[SCAN] MgZnHfSnO6 (R3): V/N = 11.2 Å3/atom
[MACE-MPA-0 (machine-learned potential)] Ta2NbN3 (Cm): V/N = 10.9 Å3/atom
[CHGNet 0.3.0 (machine-learned potential)] marcasite ruthenium diphosphide, -1.5% (100) biaxial strain: V/N = 14.8 Å3/atom; vs experiment: unstrained RuP2 (Pnnm): volume = 14.42 Å³/atom (diffraction)
[PBE+U] BaSrV3O9 (Cc): V/N = 14.3 Å3/atom